r2SCAN+rVV10 predicts that the neutral chromium vacancy in rhombohedral C2 Cr1 Ti1 (No. 166) (28 atoms/cell) has a density of states within about 0.4 eV of the Fermi level of 0.472 states/eV per atom.
LAK gives SrCaScVO6 (I-4) (remark: doubtful: it includes the strain energy of another functional's geometry) a formation energy of -3.28 eV/atom.
DFT-PBEsol predicts that the (1 0 0) facet of orthorhombic Al1 As3 Ga1 In1 (No. 44) (6.2 Å thin film) has a mean distance to the nearest neighbour of 2.494 Å, a distance between the film's outermost nuclei of 4.729 Å and a shortest distance between two atoms of 2.455 Å.
DFT (LDA) predicts that the (0 0 1) facet of tetragonal Pd4 Se1 (No. 114) (5.6 Å thin film) (remark: doubtful: it includes the strain energy of another functional's geometry) has a surface energy of 1.47 J/m2.
TPSS predicts that a sulfur substitutional on fluorine in elpasolite cesium sodium yttrium fluoride (x_S = 16.7%) has a net spin moment of the cell of 1 μB and a largest spin moment on one atom of 0.668 μB.
DFT (r2SCAN) gives triclinic Mn1 Sb4 (No. 2) a density of states within about 0.4 eV of the Fermi level of 0.424 states/eV per atom, a spin polarisation near the Fermi level of -13.11 % and a largest spin moment on one atom of 3.133 μB.
DFT-PBEsol gives triclinic Cd2 Mg1 S2 Te2 Zn1 (No. 1) a hole mass (harmonic mean over directions) of 0.279 m_e and an energy of mixing from MgCd2ZnTe4 and MgCd2ZnS4 in the I-4 structure of 21.67 meV/atom.
PET-OMAD-S (machine-learned potential) gives orthorhombic ordered Hf0.5Zr0.5Si (No. 31) a formation energy of -0.97 eV/atom.
DFT (LDA) gives a neutral Ga vacancy (next to 1 Ga and 3 S) in Ga2SeS (P-6m2) (32-atom cell) (remark: doubtful: the moment doesn't fit the electron count, so bands are partly filled on this k-mesh) a net spin moment of the cell of 0.555 μB and a largest spin moment on one atom of 0.067 μB.
r2SCAN+rVV10 gives the neutral phosphorus vacancy in trigonal B3 N2 P1 (No. 156) (24 atoms/cell) a density of states within about 0.4 eV of the Fermi level of 0.133 states/eV per atom.
PET-OMAD-S (machine-learned potential) predicts that the (0 1 0) facet of monoclinic Ge1 N4 Si2 (No. 11) (4.5 Å thin film) has a surface energy of 2.66 J/m2.
DFT-PBE predicts that a slab cut parallel to the (10-10) plane of ruthenium (thickness ≈ 12 Å, Fe substituted for the outermost Ru) has a work function of 4.74 eV.
rev-vdW-DF2 gives a free-standing 2D crystal of monoclinic Pt1 S1 Se1 (No. 12) (3L) a cleavage energy of 0.41 J/m2.
DFT (LDA) predicts that a neutral P vacancy in chalcopyrite ZnGeP2 (I-42d) (32-atom cell) (remark: doubtful) has a net spin moment of the cell of 0.001 μB and a largest spin moment on one atom of 0.000 μB.
DFT-PBEsol predicts that a sodium substitutional on calcium (4-fold site) in orthorhombic dicalcium silicide (No. 62) (1/16 substitution) has a lattice constant a of 7.258 Å, a lattice constant b of 4.808 Å, a lattice constant c of 8.998 Å, a mean distance from the doped site to its 4 nearest neighbours of 3.025 Å and a change in volume per atom of -1.490 %.
DFT-PBEsol gives rhombohedral C1 Mo3 P2 (No. 155) a lattice constant a of 5.404 Å and a lattice constant c of 9.135 Å.
r2SCAN+D3(BJ) gives monoclinic Al3 N1 P1 Sb1 (No. 8) (remark: doubtful: it includes the strain energy of another functional's geometry) a formation energy of -0.59 eV/atom.
DFT-PBEsol gives a lead substitutional on indium in CuPt-ordered In0.5Al0.5P (1/7 substitution) a calculated widest gap near the Fermi level of 0.657 eV and a calculated gap between filled and empty levels of 0.000 eV. As measured, In0.5Al0.5P (zincblende random alloy, F-43m) has a smallest direct gap of 2.6 eV (film, low-temperature optical absorption).
PET-OMAD-S (machine-learned potential) gives the (001) surface of PbSeO3 (P21/m) (6.4 Å film) a surface energy of 0.14 J/m2.
revPBE predicts that the (11-20) facet of delafossite YCuO2 (No. 166) (7.0 Å thin film) has an electron affinity of 1.65 eV.
PET-OMat-S (machine-learned potential) predicts that tetragonal Ru1 Sn2 (No. 140) has a formation energy of -0.13 eV/atom.
BLYP predicts that the (0 1 0) facet of monoclinic Al1 Ga1 In2 P4 (No. 8) (10.0 Å thin film) has an electron affinity of 3.88 eV.
DFT-PBE gives an aluminum substitutional on germanium in orthorhombic Ge1 N4 Si1 Sn1 (No. 74) (1/4 substitution) (remark: doubtful: the moment doesn't fit the electron count, so bands are partly filled on this k-mesh) a net spin moment of the cell of 0.783 μB and a largest spin moment on one atom of 0.067 μB.
DFT-PBEsol predicts that Ga3Al9O17N (P1) has a largest spin moment on one atom of 0.563 μB.
DFT-PBE gives the (111) surface of fluorite-type CoSi2 (Fm-3m) (12.4 Å film) a surface energy of 1.46 J/m2.
DFT (r2SCAN) predicts that cubic Nb6 Pb1 Sn1 (No. 200) has a volume of 18.9 Å³/atom.
BLYP predicts that a free-standing 2D crystal of Hf3 S4 Se2 has an ionization energy of 5.72 eV.
DFT (LDA) predicts that the (010) surface of Ta2O5 (Cmmm) (6.5 Å film) (remark: doubtful: it includes the strain energy of another functional's geometry) has a surface energy of 0.97 J/m2.
DFT (r2SCAN) predicts that the (1 0 0) facet of columbite titanium dioxide (4.5 Å thin film) has an ionization energy of 8.22 eV. Experimentally, TiO2 (anatase, I41/amd) has an ionisation energy of 7.3 eV (valence band maximum relative to vacuum).
DFT (LDA) predicts that the (11-20) facet of rhombohedral ordered Mg0.5Zn0.5O (No. 160) (6.5 Å thin film) has an electron affinity of 4.07 eV.
DFT (LDA) predicts that the (1 0 0) facet of monoclinic ordered Sc0.5In0.5N (No. 12) (6.8 Å thin film) has an electron affinity of 2.94 eV.
DFT (LDA) predicts that the (0 1 0) facet of orthorhombic iron tetraboride (10.6 Å thin film) (remark: doubtful) has a density of states within about 0.2 eV of the Fermi level of 0.267 states/eV per atom.